Simulation summary

When Mn3O4 (I41/amd) (-1% biaxial strain in the (100) plane) is calculated with PBEsol (remark: not the ground state), the density of states within about 0.4 eV of the Fermi level is 0.327 states/eV per atom, the spin polarisation near the Fermi level is 26.78 %, the largest spin moment on one atom is 3.753 μB, the energy relative to the unstrained cell is 1.733 meV/atom and the mean in-plane stress, positive in tension is -2.287 GPa. When Mn3O4 (I41/amd) is measured, the ordered moment is 4.2 μB (give or take 0.1, for Mn²⁺ on the tetrahedral site, the largest, at 10 K, by neutron diffraction, on a powder of the natural mineral).

We ran MACE-MPA-0 (machine-learned potential) on VPtTe4 (P2/m) (+1.2% biaxial strain in the (001) plane) and found that its volume is 28 Å³/atom.

When an atomically thin sheet of BiSbTe₃ is calculated with PBE, the theoretical smallest direct gap is 1.086 eV.

When TaMo (Cmmm) (+1.2% shear strain between [100] and [010]) is calculated with PET-MAD-S 1.6 (machine-learned potential), the lowest optical phonon at the zone centre (negative if imaginary) is 143.3 cm⁻¹.

We ran PBE+D3(BJ) on S₂Se₂TaW (P3m1) and found that its volume is 19 Å³/atom.

When alpha-quartz SiO2 (P3121) (-1.5% biaxial strain in the (0001) plane, other dimensions held) is calculated with PBE (remark: without LO-TO splitting), the highest zone-center phonon frequency is 1124 cm-1. As measured, unstrained SiO2 (P3221) has a highest zone-centre phonon of 1157 cm⁻¹ (1.5 K, infrared reflectivity fit).

We ran PBEsol on Co₃Cu₂ (C2/m) (+0.8% isotropic strain within the (100) plane) and found that its lattice constant a is 7.874 Å, its lattice constant b is 3.525 Å, its lattice constant c is 5.605 Å, its density is 9.236 g/cm³, its mean distance to the nearest neighbour is 2.439 Å and its shortest distance from Co to its first shell of neighbours is 2.407 Å.

When PtB (P63/mmc) is calculated with r2SCAN, the theoretical band gap is 0.0 eV.

When Pb2FeNbO6 (Amm2) is calculated with PBE, the volume is 13 Å³/atom.

When Co₃Ni₂Pt₃ (R3m) is calculated with PBEsol, the net magnetic moment is 0.9 μB/atom.

When Sr2MnWO6 (Fm-3m) (on the lattice of Sr2CuWO6) is calculated with LDA (remark: doubtful: the cell isn't fully relaxed), the net magnetic moment is 0.1 μB/atom.

We ran PET-OMAD-S (machine-learned potential) on GeLu₂Ru₂Si (Pmn2₁) and found that its shear modulus (Hill average) is 59.22 GPa and its Young's modulus (Hill average) is 154.9 GPa.